## AgAuTcCl6 (R3)
optB88-vdW results
E$_{form}$: -0.66 eV atom⁻¹

## TaSiC2 (P63mc)
r2SCAN results
remark: doubtful: it includes the strain energy of another functional's geometry
E$_{form}$: -0.01 eV atom⁻¹

## cubic NiCoAl (F$\bar{4}$3m), -2.25% equibiaxial strain in (001)
PBE results
volume: 13.6 A^3/atom

## breithauptite (nickel monoantimonide)
LDA results
volume: 16.3 A^3/atom
measured: volume = 17.22 Å³/atom (diffraction)

## orthorhombic Mn$_2$Fe$_3$Ni$_7$ (Fmmm), +1% equibiaxial strain in (001)
PBEsol results
volume: 11.0 A^3/atom

## orthorhombic aluminum(III) oxide (Al$_2$O$_3$) (Pna2$_1$), +2% equibiaxial strain in (001)
HSE06 results
theoretical lowest direct bandgap: 6.597 eV
measured: unstrained Al2O3 (α (sapphire), R-3c): band gap = 8.8 eV

## 3R-WS2 (R3m)
PBE+D3(BJ) results
lattice parameter along the a axis: 3.157 Å
length of lattice vector c: 18.11 Å
ρ: 7.904 g cm⁻³
mean NN distance: 2.407 Å
shortest S–neighbor distance in the first coordination shell: 2.407 Å
longest center-to-vertex distance in the S coordination polyhedron: 2.408 Å
measured: a = 3.162, c = 18.35 Å (3R), density = 7.73 g/cm³ (3R)

## MoW$_3$S$_2$Se$_6$, two-dimensional crystal, under an in-plane biaxial strain of +1.5%
PBE results
strain energy: 6.007 meV per atom
average in-plane stress σ$_{2D}$ (+ tensile, − compressive): 2.075 N/m

## Mo3TiN4 (R-3m)
optB88-vdW results
remark: doubtful: it includes the strain energy of another functional's geometry
E$_{form}$: -0.73 eV atom⁻¹

## AlB2-type holmium diboride, +1% equibiaxial strain in (0001)
r2SCAN results
volume: 12.0 A^3/atom
measured: unstrained HoB2 (P6/mmm): volume = 11.85 Å³/atom (diffraction)

## tetragonal Sn$_5$MgO$_6$ (P4mm), +2.25% (001) biaxial strain, out-of-plane dimension fixed
r2SCAN+D3(BJ) results
directionally averaged hole effective mass (harmonic mean): 1.467 m₀
strain energy: 9.796 meV per atom
avg. in-plane stress (+ = tension): 4.073 GPa

## monoclinic Si$_2$GeSn (Cm), uniaxial ε_[100] = -3.6%, ε$_⊥$ = 0
PBE results
DOS near E$_F$ (about ±0.4 eV): 0.118 states/eV per atom
strain energy: 12.96 meV per atom
uniaxial stress (tension positive): -4.718 GPa

## CuCrS2 (R3m)
PBE results
theoretical bandgap: 0.37 eV
measured: CuCrS2 (R3m): band gap = 0.83 eV (nanostructure, UV-vis-NIR absorption)

## BaPbHf2O6 (Cm)
LDA results
remark: doubtful: it includes the strain energy of another functional's geometry
E$_{form}$: -3.33 eV atom⁻¹

## Hf2Ti3N5 (Immm), +1.6% biaxial strain in the (001) plane
CHGNet 0.3.0 (machine-learned potential) results
strain energy: 4.128 meV per atom
avg. in-plane stress (+ = tension): 3.758 GPa

## lautite (CuAsS) (Pnma), +1% biaxial strain in the (010) plane
PET-OMAD-S (machine-learned potential) results
volume: 19.1 A^3/atom
measured: unstrained CuAsS (Pnma): volume = 19.35 Å³/atom (298 K, diffraction)